| Compound | Symmetry | System | measured | Method | Remark | Result |
|---|---|---|---|---|---|---|
| CuAgCl2 | P4/mmm | on the lattice of NaAgCl2 | - | PBEsol | - | lowest zone-center optical phonon frequency (negative if imaginary) -124.3 cm⁻¹ |
| O6 Pb2 Ti1 Zr1 | P4/mmm | P = 10 GPa | - | MACE-MPA-0 (machine-learned potential) | - | cell volume per atom 13.0 Å³ per atom |
| Al1 In1 N3 Sc1 | Imm2 | - | - | PBEsol | - | lowest zone-center optical phonon frequency (negative if imaginary) -98.56 cm⁻¹ |
| In1 N2 Sc1 | P-4m2 | - | - | PBE | - | density 5.081 g cm⁻³; average nearest-neighbor distance ⟨dNN⟩ 2.133 Å; unit-cell parameter a 3.535 Å; lattice parameter c 4.910 Å; average distance from the Sc site to its 4 nearest neighbors 2.112 Å |
| Ga1 In1 O3 | Cm | +3% [001] uniaxial strain | - | LDA | - | effective mass of electrons 0.18 m_e |
| CdMn4S5 | R-3m | +1.5% biaxial strain in the (0001) plane | - | PW91 | - | total magnetic moment per atom 1.79 Bohr magnetons per atom |
| C1 Cd2 Rb4 S2 | P4/mmm | - | - | PET-MAD-S 1.6 (machine-learned potential) | - | ΔEf -0.03 eV per atom |
| 27R-SiC | R3m | +2% biaxial strain in the (0001) plane | unstrained SiC (4H, P63mc): hole mass = 1 m_e (300 K) | LDA | - | orientationally averaged effective hole mass (harmonic average) 0.541 m_e |
| Ge1 O6 Si2 | C2 | +2% [001] uniaxial strain | - | PBEsol | - | unit-cell parameter a 8.610 Å; lattice parameter b 4.914 Å; lattice parameter c 5.615 Å; density 3.143 g cm⁻³; average nearest-neighbor distance ⟨dNN⟩ 1.640 Å; minimum distance from Ge to its nearest neighbors 1.743 Å |
| Al4TeSe2S | P3m1 | - | - | PBE+D3(BJ) | - | effective mass of electrons 0.47 m_e |
| h-BN | P63/mmc | -2.25% biaxial strain in the (0001) plane, other dimensions held | - | rev-vdW-DF2 | - | lowest zone-center optical phonon frequency (negative if imaginary) 37.82 cm⁻¹ |
| In1 S1 | P-6m2 | - | In1 S1 (orthorhombic, Pnnm): band gap = 2.11 eV (single crystal, 10 K, optical absorption) | HSE06 | - | calculated band-gap energy 1.59 eV |
| Mo3 S8 W1 | P-6m2 | +1.5% axial strain along [11-20] at fixed cross-section | - | GFN1-xTB (tight binding) | doubtful: it relaxed to a cell whose proportions differ from the given one's by over 8% | effective mass of electrons 0.85 m_e |
| α-CsPbBr3 | - | - | CsPbBr3 (Pnma): hole mass = 0.24 m_e (single crystal, angle-resolved photoelectron spectroscopy) | PBE | - | orientationally averaged effective hole mass (harmonic average) 0.176 m_e |
| In2 S1 Se1 | - | two-dimensional crystal | - | PBE+D3(BJ) | doubtful | orientationally averaged effective hole mass (harmonic average) 3.524 m_e |
| wurtzite InAs | P63mc | - | InAs (F-43m): shear modulus = 28 GPa, Young's modulus = 74 GPa | PET-OMAD-S+D3(BJ) (machine-learned potential) | - | isotropic shear modulus μ (Hill approximation) 23.83 GPa; polycrystalline Young's modulus (Hill) 62.94 GPa; elastic modulus C11 92.29 GPa; elastic modulus C12 47.75 GPa; elastic modulus C13 35.16 GPa; elastic modulus C33 105.9 GPa |
| Ga1 Gd1 | Cmcm | +1% biaxial strain parallel to (001) | - | PBEsol | - | total magnetic moment per atom 3.74 Bohr magnetons per atom |
| Cd1 Hg2 Te3 | Imm2 | - | - | mBJ | - | calculated band-gap energy 0.56 eV |
| NaCl-type NaI | - | P = 1.5 GPa | NaI (Fm-3m) at ambient pressure: volume = 33.90 Å³/atom (diffraction) | PBE+D3(BJ) | - | cell volume per atom 30.6 Å³ per atom |
| Ga2 Ge2 O5 | P-3m1 | P = 0.5 GPa | - | LDA | - | orientationally averaged effective hole mass (harmonic average) 1.012 m_e |
| Ge1 O6 Sr2 Zr1 | Pmm2 | - | - | PBE+D3(BJ) | - | ΔEf -2.82 eV per atom |
| Al1 In1 P2 | P3m1 | at the lattice parameters of GaAlP2 | - | PET-MAD-S 1.6 (machine-learned potential) | - | bulk modulus B0 122 GPa |
| Ga3 In1 S1 Se3 | P3m1 | +0.5% [0001] uniaxial strain | - | LDA | - | effective mass of electrons 0.11 m_e |
| O8 Si3 Ti1 | P3m1 | - | - | HSE06 | - | calculated minimum direct energy gap 6.118 eV |
| AuAlSe2 | Pmn21 | -1.2% uniaxial strain along [100] | - | PBE+D3(BJ) | - | energy relative to the unstrained structure 0.776 meV per atom; uniaxial stress σ (positive in tension) -0.891 GPa |
| L12 ZrIr3 | Pm-3m | +0.5% biaxial strain parallel to (001) | - | PBE | - | density 17.54 g cm⁻³; average nearest-neighbor distance ⟨dNN⟩ 2.813 Å; minimum distance from Ir to its nearest neighbors 2.813 Å; first-shell Ir bond distance (max.) 2.827 Å; lattice strain Δd/d0 of the (001) planes -0.509 % |
| Al1 O3 Sc1 | C2/m | -0.8% biaxial strain parallel to (001) | unstrained Al1 O3 Sc1 (Pnma): volume = 9.30 Å³/atom (diffraction) | rigid-ion Morse (force field) | - | cell volume per atom 10.8 Å³ per atom |
| ScBiMn2O6 | R3 | +1.2% uniaxial strain along [0001] | - | MACE-MPA-0 (machine-learned potential) | - | cell volume per atom 12.4 Å³ per atom |
| PbFCl-type SrFBr | - | -2% [110] uniaxial strain | - | PBE | - | static k value 9.5 |
| PtAu | P4/mmm | - | - | RPBE | doubtful | average DOS within approximately ±0.4 eV of the Fermi level 0.817 states/eV per atom; ΔE relative to the R-3m configuration 54.23 meV per atom |
| Be1 Cd4 Se2 Te4 Zn1 | P3m1 | - | - | PBEsol | doubtful: the gap is so narrow that the bands may be inverted | effective mass of electrons 0.07 m_e |
| K1 Li1 O1 | I4/mmm | - | - | PET-OMAD-S (machine-learned potential) | - | isotropic shear modulus μ (Hill approximation) 8.52 GPa; polycrystalline Young's modulus (Hill) 23.31 GPa; elastic modulus C11 42.63 GPa; elastic modulus C12 26.08 GPa; elastic modulus C13 18.34 GPa; elastic modulus C33 53.26 GPa |